When YSI (Pmmn, no. 59) is calculated with r²SCAN+rVV10, the net spin moment is 0.00 μ_B/atom.
We ran HSE06 hybrid DFT on Co2S3 (cobalt(III) sulfide) (R-3c, no. 167) and found that its calculated E_gap is 0.77 eV.
When Sm3Lu3MoTe2 (P-62m) is calculated with DFT (PBEsol), the atomic volume is 26.4 A^3/atom.
We ran r²SCAN+U+rVV10 on WF3 (tungsten trifluoride) (Im-3, no. 204) and found that its net spin moment is 0.00 μ_B/atom.
When Ba2AgO3 (Immm, no. 71) is calculated with HSE06 hybrid DFT, the density ρ is 6.58 g/cm^3.
When ScBO3 (R32) is calculated with r2SCAN meta-GGA, the heat of formation is -3.20 eV atom⁻¹.
When Cs3YF6 (R-3c) is calculated with r2SCAN meta-GGA, the density ρ is 3.97 g/cm^3, the formation energy with respect to competing phases is 12 meV/atom and the cohesive energy Ec is 4.70 eV atom⁻¹.
When Pd2SbSe3 (P2_1, no. 4) is calculated with r2SCAN meta-GGA, the bulk modulus B is 88 GPa.
We ran r2SCAN meta-GGA on FeNiAl2Si (P3m1, no. 156) and found that its maximum on-site magnetic moment is 1.34 μ_B, its saturation magnetization is 0.22 T, its absolute spin polarisation at the Fermi level is 29 % and its energy advantage of parallel spin alignment over the best alternative arrangement is 38 meV per magnetic atom.
When SrHgTe2 (R-3m, no. 166) is calculated with r²SCAN+rVV10, the density ρ is 6.90 g/cm^3, the formation energy with respect to competing phases is 199 meV/atom and the cohesive energy Ec is 2.82 eV atom⁻¹.
We ran r2SCAN meta-GGA on Y3FeC2 (Pmmm, no. 47) and found that its heat of formation is -0.29 eV atom⁻¹.
We ran RPBE on marcasite LiO2 (Pnnm) (compare: mixture) and found that its V_RPBE is 10.31 A^3/atom, its RPBE formation energy is -0.790 eV atom⁻¹ and its RPBE max. site moment is 0.26 μ_B. As measured, LiO2 (Pnnm) has a volume of 9.61 Å³/atom (diffraction).
When LiHfIrSn (F-43m, no. 216) is calculated with DFT (PBE), the atomic volume is 16.9 A^3/atom.
We ran HSE06 hybrid DFT on LiRhGeO4 (Imma, no. 74) and found that its calculated minimum direct band gap is 3.81 eV.
When Cs2BaVI6 (P31c) is calculated with DFT (PBE), the atomic volume is 51.5 A^3/atom.
We ran r2SCAN meta-GGA on LiBi2FeS5 (P2/m, no. 10) and found that its density ρ is 4.87 g/cm^3, its formation energy with respect to competing phases is 43 meV/atom and its cohesive energy Ec is 3.46 eV atom⁻¹.
When RbTl4Br5 (Immm) is calculated with rev-vdW-DF2, the net spin moment is 0.00 μ_B/atom.
We ran r2SCAN meta-GGA on CaGeF6 (Pna2_1, no. 33) and found that its density ρ is 3.51 g/cm^3, its formation energy with respect to competing phases is 22 meV/atom and its cohesive energy Ec is 4.68 eV atom⁻¹.
When Fe2Cl3 (Cm, no. 8) is calculated with r²SCAN+U+rVV10, the density ρ is 3.40 g/cm^3, the formation energy with respect to competing phases is 281 meV/atom and the DOS at EF is 0.58 per eV per atom.
When Sc2Ta6Be2C9 (R-3m) is calculated with r2SCAN meta-GGA, the net spin moment is 0.00 μ_B/atom.
We ran r2SCAN meta-GGA on CePt4Al4 (I4/mmm) and found that its density ρ is 11.05 g/cm^3, its formation energy with respect to competing phases is 27 meV/atom, its cohesive energy Ec is 5.67 eV atom⁻¹ and its DOS at EF is 0.50 per eV per atom.
When Li3Ni4RuO8 (R-3m) is calculated with r2SCAN meta-GGA, the calculated E_gap is 0.00 eV.
We ran r²SCAN+U+rVV10 on CoWCl5 (Cmme, no. 67) and found that its net spin moment is 0.00 μ_B/atom.
When K2FeN2 (Ibam) is calculated with r2SCAN meta-GGA, the density ρ is 3.18 g/cm^3 and the cohesive energy Ec is 3.30 eV atom⁻¹.